GGA-PBE predicts that Hf3Zr (P-6m2) has a lowest Γ-point phonon frequency excluding acoustic modes (imaginary reported as negative) of 53.16 cm^-1.

DFT-LDA gives a RuNiCu₃(110) slab (I4mm, No. 107) (7.1 Å film) (remark: doubtful: it includes the strain energy of another functional's geometry) a specific surface energy of 2.75 J/m2.

GGA-PBEsol predicts that a neutral chromium vacancy defect in CaCrF₄ (I4/mcm, No. 140) (24-atom cell) has a total magnetization of the cell of 10 μB and a maximum atom-resolved spin moment of 3.416 μB.

MACE-MPA-0 (machine-learned potential) predicts that Zr₆CoAlGa (P-6, No. 174) has a vt (polycrystal) of 2.639 km/s and a Debye characteristic temperature from elastic data of 324.6 K.

rev-vdW-DF2 predicts that a 2D form of ordered GeS₀.₅Se₀.₅ (P2₁/m, No. 11) (4 layers) has an IP of 4.90 eV. In experiments on GeS0.5Se0.5 (alloy, Pnma), the ionisation energy is 5.6 eV (XPS).

GGA-PBEsol predicts that a neutral Ta interstitial in Li2BaTa2O7 (I4/mmm) (24-atom cell) has a maximum host-atom displacement Δr_max of 2.521 angstrom.

PBE+D3 predicts that rock-salt LiCl (Fm-3m) has a formation energy of -2.08 eV atom⁻¹. In the lab, LiCl (Fm-3m) shows a formation enthalpy of -408.5 kJ/mol (compiled standard enthalpy).

GGA-PBEsol predicts that a 2D form of Sb₂Se₂Te (R-3m, No. 166) (2 layers) has a calculated energy band gap of 0.39 eV.

r²SCAN+rVV10 predicts that Bi₃SbS₂Se₄ (Cm, No. 8) has a volume of 27.6 Å^3/atom.

DFT-LDA gives a neutral titanium vacancy defect (site 2 of 2) in HfWTi₂O₈ (Cmm2, No. 35) (24-atom cell) a density of states within about 0.4 eV of the Fermi energy of 0.000 states/eV per atom.

GGA-PBEsol gives a BiSeI(010) slab (Pnma, No. 62) (6.3 Å film) an IP of 5.48 eV. Measurements on BiSeI (Pnma) find an ionisation energy of 6.3 eV (approximate, BiOI contamination on sample surface).

GGA-PBEsol predicts that ordered Hf₀.₅Zr₀.₅N (P4/mmm, No. 123) (under +1% of biaxial strain in the (001) plane) has an a-axis lattice constant of 3.232 angstrom and a unit-cell edge length c of 4.507 angstrom.

GGA-PBEsol predicts that the (110) surface of ZrTiCu2 (P4/mmm) (8.9 Å film) (remark: doubtful) has an E_vac − EF of 3.42 eV.

GGA-PBE gives the (11-20) surface of AlCo (P-6m2) (8.1 Å film) an E_vac − EF of 3.89 eV.

PBE+D3(BJ) gives a 2D form of W₃MoS₆Se₂ (Cm, No. 8) (1 layer) an electron effective mass m* of 0.49 m_0.

BLYP predicts that a neutral tungsten vacancy defect in WRuSi (P31m, No. 157) (27-atom cell, from the pure elements) (remark: doubtful: it includes the strain energy of another functional's geometry) has a formation energy of 0.18 eV.

HSEsol gives an InGa₂As₃(100) slab (Imm2, No. 44) (6.1 Å film) a calculated minimum direct band gap of 1.304 eV.

optB86b-vdW predicts that a ZrNiSi₂(100) slab (Pmn2₁, No. 31) (7.7 Å film) has a calculated energy band gap of 0.00 eV.

revTPSS predicts that Hf₂ZrMoO₈ (Amm2, No. 38) has a maximum atom-resolved spin moment of 1.713 μB.

r2SCAN meta-GGA gives a MoAlB MAB phase(001) slab (4.6 Å film) an average nearest-neighbor distance ⟨dNN⟩ of 2.136 angstrom, a vertical distance between the film's topmost and bottommost nuclei of 3.200 angstrom and a closest atom–atom distance of 1.746 angstrom.

PBE0@PBE predicts that a zinc-blende Si₀.₅Ge₀.₅(110) slab (9.8 Å film, hydrogen-capped) has a calculated energy band gap of 2.31 eV. As measured, Si0.5Ge0.5 (alloy, amorphous) has an optical gap of 1.45 eV (film, hydrogenated a-Si,Ge:H, about 50 at.% Ge, glow discharge, Tauc plot).

PET-MAD-S 1.6 (machine-learned potential) predicts that a neutral aluminum vacancy defect in β-Mn-type Mo₃Al₂C (24-atom cell, from the pure elements) has a formation energy of 1.34 eV.

GGA-PBEsol gives a FePtNi₂(110) slab (Imma, No. 74) (6.3 Å film) an E_vac − EF of 5.28 eV.

r2SCAN meta-GGA gives Sn substituting for Zr in Hf3Zr2N5 (C2/m) (1 in 6) a density of states within about 0.4 eV of the Fermi energy of 0.277 states/eV per atom.

WC predicts that niobium incorporated on the zirconium sublattice (site 2 of 3) in LaZr₃Si₄ (Pm, No. 6) (under -0.75% of biaxial strain in the (001) plane (on the ordered crystal's own axes), 16.7% Nb) has a density of states within about 0.4 eV of the Fermi energy of 0.440 states/eV per atom.

GGA-PBE predicts that GaBSbP (I212121) has a volume of 19.3 Å^3/atom.

DFT-LDA gives rock-salt ZrN (Fm-3m) a volume of 11.6 Å^3/atom. Measurements on ZrN (Fm-3m) find a volume of 11.99 Å³/atom (diffraction).

GGA-PBEsol gives ordered Sc₀.₆In₀.₄N (C2/m, No. 12) an electron effective mass m* of 0.48 m_0.

rev-vdW-DF2 predicts that a 2D form of MoSeTe (P3m1, No. 156) (1 layer) has a formation energy of -0.36 eV atom⁻¹.

DFT-LDA gives Nb substituting for W in WSiC2 (P63mc) (1 in 8) (remark: doubtful: it includes the strain energy of another functional's geometry) an energy of substitution of -0.72 eV.

r2SCAN meta-GGA predicts that a Ta₂W₂Mo(010) slab (Fmm2, No. 42) (6.8 Å film) (remark: doubtful) has a density of states within about 0.2 eV of the Fermi energy of 0.904 states/eV per atom.

GGA-PBEsol predicts that antimony incorporated on the arsenic sublattice (site 1 of 5) in Ga₂Al₄PAs₅ (Cm, No. 8) (1 in 15) has an energy of substitution of 0.88 eV.